DFT results

ScBa2NbO6 (P4/mmm), +1.6% biaxial strain in the (001) plane; DFT (LDA); volume 13.9 Å³ per atom
tungsten cobalt germanide (WCoGe) (P-62m), alternating spin-up and spin-down (0001) planes; DFT-PBE; volume 13.6 Å³ per atom
gallium aluminum sulfide (GaAlS3) (Cc), -1.5% equibiaxial strain in (001); DFT-PBEsol; volume 20.7 Å³ per atom
GaBNSb (P3m1); DFT-PBEsol; volume 15.0 Å³ per atom
MnFe2Pt3Ni6 intermetallic (Pmm2), +1.2% equibiaxial strain in (100); DFT-PBEsol; volume 12.1 Å³ per atom
rubidium silver copper bromide (RbAgCuBr4) (P42/mmc), -1% equibiaxial strain in (100); DFT-PBEsol; volume 33.8 Å³ per atom
In2GaPAs2 (Cm), +1% equibiaxial strain in (001); DFT (LDA); volume 25.1 Å³ per atom
In3GaP4 (P-43m), -3% uniaxial strain along [110]; MACE-MPA-0+D3(BJ) (machine-learned potential); volume 24.2 Å³ per atom
C40 TaSi2 (P6422); DFT-PBE; volume 14.7 Å³ per atom [observed: volume = 14.47 Å³/atom (diffraction)]
Cd5Hg2SeTe6 (Imm2), +1% equibiaxial strain in (001); PET-OMAD-S+D3(BJ) (machine-learned potential); volume 32.3 Å³ per atom
B33 ZrNi; DFT-PBEsol; volume 16.1 Å³ per atom [observed: volume = 16.65 Å³/atom (diffraction)]
α-SnSe (Pnma), -2.4% biaxial strain in the (100) plane; rev-vdW-DF2; volume 26.4 Å³ per atom [observed: unstrained SnSe (Fm-3m): volume = 27.27 Å³/atom (diffraction)]
ordered AlP0.5As0.25Sb0.25 (P-42m); DFT-r2SCAN; volume 23.1 Å³ per atom
lead fluoride (PbF2) (Fm-3m); DFT-PBEsol; volume 17.0 Å³ per atom [observed: volume = 17.46 Å³/atom (diffraction)]
Ga3PAsSb (Imm2); DFT-r2SCAN; volume 23.8 Å³ per atom
thorium boride (ThB6) (Pm-3m), +1.6% equibiaxial strain in (001); MACE-MPA-0 (machine-learned potential); volume 10.1 Å³ per atom [observed: unstrained ThB6 (Pm-3m): volume = 9.94 Å³/atom (diffraction)]
LaSbSc2O6 (R32), at 8 GPa; DFT-PBEsol; volume 12.3 Å³ per atom
cubic PbTiO3 (Pm-3m), started as Pm-3m; vdW-DF-C09; volume 12.2 Å³ per atom [observed: PbTiO3 (P4mm): volume = 12.62 Å³/atom (298 K, diffraction)]
cristobalite-type AlPO4 (I-4); DFT-r2SCAN; volume 15.4 Å³ per atom [observed: AlPO4 (P3221): volume = 12.88 Å³/atom (298 K, diffraction)]
P3Sb (Pm); DFT-PBEsol; volume 20.2 Å³ per atom
ordered In0.5Ga0.5S (R3m), +1% equibiaxial strain in (0001); MACE-MPA-0+D3(BJ) (machine-learned potential); volume 24.7 Å³ per atom
barium strontium iridium oxide (BaSrIrO4) (I4mm); DFT-PBE; volume 15.1 Å³ per atom
ordered MgSn0.5Si0.5O3 (R3); DFT-PBE; volume 10.5 Å³ per atom
titanium cobalt antimonide (Ti5CoSb2) (I4/mcm), +1.5% equibiaxial strain in (100); PET-OMAD-S (machine-learned potential); volume 17.1 Å³ per atom